Volume, by material and method

Gd5Ga3 (P4/ncc): calculated: r2SCAN meta-GGA 26.4 Å³/atom | experiment: 26.46 Å³/atom (diffraction)
Ti2Sn (P63/mmc): calculated: vdW-DF3-opt2 18 Å³/atom; rMS-RPBEl 18.27 Å³/atom; DFT-LDA 17.17 Å³/atom; GGA-PBEsol 17.68 Å³/atom; GGA-PBE 18.41 Å³/atom; HSE06 hybrid DFT 17.92 Å³/atom; r2SCAN meta-GGA 18.19 Å³/atom; SevenNet-0 (machine-learned potential) 18.53 Å³/atom | experiment: 17.81 Å³/atom (diffraction)
Sr2CrN3 (P-1): calculated: GGA-PBEsol 15.18 Å³/atom; PET-OMat-S (machine-learned potential) 15.83 Å³/atom; GGA-PBE 15.82 Å³/atom; MS2 15.58 Å³/atom; CHGNet 0.3.0 (machine-learned potential) 16.01 Å³/atom; r2SCAN+rVV10 15.37 Å³/atom; r2SCAN meta-GGA 15.55 Å³/atom; HSE06 hybrid DFT 15.44 Å³/atom | experiment: 15.60 Å³/atom (173 K, diffraction)
C4H4O5N (P-1): calculated: r2SCAN+rVV10 9.11 Å³/atom | experiment: 9.84 Å³/atom (293 K, diffraction)